With r2SCAN, we obtain for Fr3RbCu4 (Pmmm) a unit-cell parameter a of 4.306 angstrom, a b-axis length of 6.103 angstrom, a lattice parameter c of 12.18 angstrom, a density of 5.234 g/cm3, a mean nearest-neighbor separation of 3.677 angstrom and a minimum first-shell distance around Cu of 3.614 angstrom.

Calculations on trigonal TaWSSe3 (No. 164) (2 GPa) with r²SCAN+D3(BJ) yield a unit-cell parameter a of 3.317 angstrom, a lattice parameter c of 25.01 angstrom, a density of 8.833 g/cm3, a mean nearest-neighbor separation of 2.511 angstrom, a minimum first-shell distance around W of 2.429 angstrom and a longest W bond length in the first coordination shell of 2.536 angstrom.

Calculations on monoclinic Ag3Cu5 (No. 10) ((001) biaxial strain, ε = +3%) with r2SCAN yield a unit-cell parameter a of 5.594 angstrom, a b-axis length of 2.814 angstrom, a lattice parameter c of 7.096 angstrom, a density of 9.537 g/cm3, a mean nearest-neighbor separation of 2.608 angstrom and a minimum first-shell distance around Ag of 2.590 angstrom.

With HSE06, we obtain for orthorhombic RbZnAuTe2 (No. 67) ((010) biaxial strain, ε = +1.2%) a unit-cell parameter a of 6.675 angstrom, a b-axis length of 14.42 angstrom, a lattice parameter c of 7.252 angstrom, a density of 5.738 g/cm3, a mean nearest-neighbor separation of 2.890 angstrom and a minimum first-shell distance around Au of 2.595 angstrom.

In experiments on C2H6Zn (P21/c), a = 7.457 Å (single crystal, 150 K, single-crystal X-ray diffraction, on the paper's own axes). Calculations on C2H6Zn (P21/c) with r²SCAN+D3(BJ) yield a unit-cell parameter a of 3.842 angstrom, a b-axis length of 6.666 angstrom, a lattice parameter c of 7.431 angstrom, a density of 1.901 g/cm3, a mean nearest-neighbor separation of 1.185 angstrom and a conventional-cell β of 118.8 °.

Measurements on CO2 (solid, Pa-3) at ambient pressure find a density of 1564 kg/m³ (194.25 K, solid at equilibrium with its vapour). Calculations on rhombohedral CO2 (No. 166) (1.5 GPa) with HSE06+D3 yield a unit-cell parameter a of 5.145 angstrom, a density of 1.823 g/cm3, a mean nearest-neighbor separation of 1.162 angstrom, a minimum first-shell distance around O of 1.162 angstrom and a longest O bond length in the first coordination shell of 1.162 angstrom.

Calculations on orthorhombic Rb2NaFeBr6 (No. 71) (parallel spins) with PBEsol yield a unit-cell parameter a of 7.582 angstrom, a b-axis length of 7.582 angstrom, a lattice parameter c of 10.72 angstrom, a density of 3.929 g/cm3 and a mean nearest-neighbor separation of 2.808 angstrom.

When unstrained MgBi2O6 (P42/mnm) is measured, a = 4.826, c = 9.719 Å (powder). Calculations on MgBi2O6 (P42/mnm) (-1.5% uniaxial strain along [110]) with r2SCAN yield a unit-cell parameter a of 4.804 angstrom, a lattice parameter c of 9.839 angstrom, a density of 7.874 g/cm3, a mean nearest-neighbor separation of 2.075 angstrom, a minimum first-shell distance around O of 2.036 angstrom and a longest O bond length in the first coordination shell of 2.120 angstrom.

Measurements on unstrained Zr3GeO8 (I-42m) find a = 5.005, c = 10.55 Å (neutron diffraction). Calculations on Zr3GeO8 (I-42m) (+0.8% uniaxial strain along [001]) with HSE06 yield a unit-cell parameter a of 4.995 angstrom, a lattice parameter c of 10.54 angstrom, a density of 5.990 g/cm3, a mean nearest-neighbor separation of 1.940 angstrom, a minimum first-shell distance around Zr of 2.040 angstrom and a longest Zr bond length in the first coordination shell of 2.227 angstrom.

Experiment gives MnFeCoGa (F-43m) a = 5.81 Å (powder XRD). Calculations on quaternary Heusler MnFeCoGa (No. 216) with r2SCAN yield a unit-cell parameter a of 5.775 angstrom, a density of 8.255 g/cm3, a mean nearest-neighbor separation of 2.501 angstrom, a minimum first-shell distance around Mn of 2.501 angstrom and a longest Mn bond length in the first coordination shell of 2.501 angstrom.

With r2SCAN, we obtain for orthorhombic LaNiSn2 (No. 63) a unit-cell parameter a of 4.530 angstrom, a b-axis length of 18.30 angstrom, a lattice parameter c of 4.548 angstrom, a density of 7.663 g/cm3, a mean nearest-neighbor separation of 2.738 angstrom and a minimum first-shell distance around Ni of 2.481 angstrom.

Calculations on CaIrO3 (P6322) (+0.5% biaxial strain in the (0001) plane) with r2SCAN yield a unit-cell parameter a of 5.508 angstrom, a lattice parameter c of 5.178 angstrom, a density of 6.842 g/cm3, a mean nearest-neighbor separation of 2.094 angstrom, a minimum first-shell distance around Ca of 2.375 angstrom and a longest Ca bond length in the first coordination shell of 2.375 angstrom.

Experiment gives C (graphite, rhombohedral, R-3m) at ambient pressure a = 2.46, c = 10.06 Å. Experiment gives C (phase not stated) at ambient pressure a density of 3.51 g/cm³. Calculations on rhombohedral graphite (C) (8 GPa) with r²SCAN+rVV10 yield a unit-cell parameter a of 2.443 angstrom, a lattice parameter c of 9.029 angstrom, a density of 2.565 g/cm3, a mean nearest-neighbor separation of 1.410 angstrom, a minimum first-shell distance around C of 1.410 angstrom and a longest C bond length in the first coordination shell of 1.410 angstrom.

With r2SCAN, we obtain for orthorhombic TiTaIrCo5 (No. 25) a unit-cell parameter a of 3.633 angstrom, a b-axis length of 3.636 angstrom, a lattice parameter c of 7.252 angstrom, a density of 12.41 g/cm3 and a mean nearest-neighbor separation of 2.531 angstrom.

Experimentally, CS2 (phase not stated) at ambient pressure has a density of 1.5539 g/cm³ (157.5 K). Calculations on orthorhombic CS2 (No. 62) (2 GPa) with HSE06+D3 yield a unit-cell parameter a of 8.300 angstrom, a b-axis length of 6.202 angstrom, a lattice parameter c of 5.373 angstrom, a density of 1.829 g/cm3, a mean nearest-neighbor separation of 1.539 angstrom and a minimum first-shell distance around S of 1.539 angstrom.

With r²SCAN+rVV10, we obtain for monoclinic WNb3S7Te (No. 6) a unit-cell parameter a of 5.789 angstrom, a b-axis length of 3.345 angstrom, a lattice parameter c of 12.60 angstrom, a density of 5.545 g/cm3, a mean nearest-neighbor separation of 2.469 angstrom and a conventional-cell β of 90.29 °.

Calculations on CsMnF6 (R-3m) with r2SCAN (remark: doubtful) yield a unit-cell parameter a of 7.768 angstrom and a lattice parameter c of 7.798 angstrom.

With r2SCAN, we obtain for hexagonal La2Cu2PbSn (No. 187) ((0001) biaxial strain, ε = +0.8%) a unit-cell parameter a of 4.640 angstrom, a lattice parameter c of 8.274 angstrom, a density of 7.867 g/cm3, a mean nearest-neighbor separation of 2.911 angstrom, a minimum first-shell distance around Pb of 2.679 angstrom and a longest Pb bond length in the first coordination shell of 2.679 angstrom.

Experimentally, RbPaF6 (Cmme) has a = 8.048, b = 12.025, c = 5.861 Å (diffraction, on the paper's own axes). With r²SCAN+D3(BJ), we obtain for orthorhombic RbPaF6 (No. 67) a unit-cell parameter a of 7.956 angstrom, a b-axis length of 11.05 angstrom, a lattice parameter c of 6.953 angstrom, a density of 4.679 g/cm3, a mean nearest-neighbor separation of 2.266 angstrom and a minimum first-shell distance around F of 2.116 angstrom.

With HSE06, we obtain for monoclinic Ag2YGaGeO6 (No. 5) (6 GPa) a unit-cell parameter a of 5.266 angstrom, a b-axis length of 9.176 angstrom, a lattice parameter c of 5.989 angstrom, a density of 6.232 g/cm3, a mean nearest-neighbor separation of 1.974 angstrom and a minimum first-shell distance around Ge of 1.870 angstrom.

Calculations on orthorhombic Zr2TiRh3 (No. 71) with r2SCAN yield a unit-cell parameter a of 3.185 angstrom, a b-axis length of 4.345 angstrom, a lattice parameter c of 14.76 angstrom, a density of 8.767 g/cm3 and a mean nearest-neighbor separation of 2.659 angstrom.

With HSE06+D3, we obtain for monoclinic C6H10S2 (No. 14) ((001) biaxial strain, ε = +1.5%) a unit-cell parameter a of 5.334 angstrom, a b-axis length of 14.05 angstrom, a lattice parameter c of 11.41 angstrom, a density of 1.224 g/cm3, a mean nearest-neighbor separation of 1.169 angstrom and a minimum first-shell distance around C of 1.082 angstrom.

With r2SCAN, we obtain for ZnInPO (Pmc21) (-0.75% uniaxial strain along [100]) a unit-cell parameter a of 3.857 angstrom, a b-axis length of 6.226 angstrom, a lattice parameter c of 5.908 angstrom, a density of 5.318 g/cm3, a mean nearest-neighbor separation of 2.155 angstrom and a minimum first-shell distance around P of 2.293 angstrom.

In experiments on SrMoO4 (I41/a) at ambient pressure, a = 5.383 Å (powder X-ray diffraction). In experiments on SrMoO4 (scheelite, I41/a) at ambient pressure, the density is 4.662 g/cm³. Calculations on scheelite-type SrMoO4 (No. 88) (4 GPa) with HSE06 yield a unit-cell parameter a of 5.348 angstrom, a lattice parameter c of 11.79 angstrom, a density of 4.875 g/cm3, a mean nearest-neighbor separation of 1.890 angstrom, a minimum first-shell distance around O of 1.759 angstrom and a longest O bond length in the first coordination shell of 1.759 angstrom.

With r2SCAN, we obtain for rhombohedral MnIn2SnO6 (No. 146) a unit-cell parameter a of 5.450 angstrom, a lattice parameter c of 14.48 angstrom, a density of 6.677 g/cm3, a mean nearest-neighbor separation of 2.091 angstrom, a minimum first-shell distance around Mn of 2.109 angstrom and a longest Mn bond length in the first coordination shell of 2.324 angstrom.

With r2SCAN, we obtain for orthorhombic Mo2IrAg2Pt3 (No. 25) a unit-cell parameter a of 2.754 angstrom, a b-axis length of 4.553 angstrom, a lattice parameter c of 9.859 angstrom, a density of 15.92 g/cm3, a mean nearest-neighbor separation of 2.754 angstrom and a minimum first-shell distance around Pt of 2.754 angstrom.

With PBEsol, we obtain for Mn2Au3 (I4/mmm) (+1% biaxial strain in the (001) plane) a unit-cell parameter a of 3.346 angstrom, a lattice parameter c of 14.32 angstrom, a density of 14.51 g/cm3, a mean nearest-neighbor separation of 2.728 angstrom, a minimum first-shell distance around Mn of 2.712 angstrom and a longest Mn bond length in the first coordination shell of 3.346 angstrom.

Calculations on monoclinic CrAu5 (No. 12) (uniaxial strain ε = +1% along [001]) with PBEsol yield a unit-cell parameter a of 4.981 angstrom, a b-axis length of 8.506 angstrom, a lattice parameter c of 5.011 angstrom, a density of 17.25 g/cm3, a mean nearest-neighbor separation of 2.814 angstrom and a minimum first-shell distance around Au of 2.780 angstrom.

Calculations on monoclinic NbMoCu2Al4 (No. 5) with r2SCAN yield a unit-cell parameter a of 5.193 angstrom, a b-axis length of 15.59 angstrom, a lattice parameter c of 8.644 angstrom, a density of 6.036 g/cm3, a mean nearest-neighbor separation of 2.571 angstrom and a conventional-cell β of 90.01 °.

With r2SCAN, we obtain for hexagonal Zr6NiGa2 (No. 189) a unit-cell parameter a of 7.811 angstrom, a lattice parameter c of 3.395 angstrom, a density of 6.902 g/cm3 and a mean nearest-neighbor separation of 2.778 angstrom.

With r2SCAN, we obtain for monoclinic ordered Hf0.25Ti0.75O2 (No. 8) ((001) biaxial strain, ε = +1%) a unit-cell parameter a of 10.65 angstrom, a b-axis length of 3.884 angstrom, a lattice parameter c of 7.613 angstrom, a density of 5.108 g/cm3, a mean nearest-neighbor separation of 1.944 angstrom and a minimum first-shell distance around O of 1.892 angstrom.

Calculations on monoclinic Ba2BiTaO6 (No. 12) (uniaxial strain ε = +1% along [100]) with PBEsol yield a unit-cell parameter a of 10.49 angstrom, a b-axis length of 6.000 angstrom, a lattice parameter c of 6.101 angstrom, a density of 8.097 g/cm3, a mean nearest-neighbor separation of 2.161 angstrom and a minimum first-shell distance around O of 1.996 angstrom.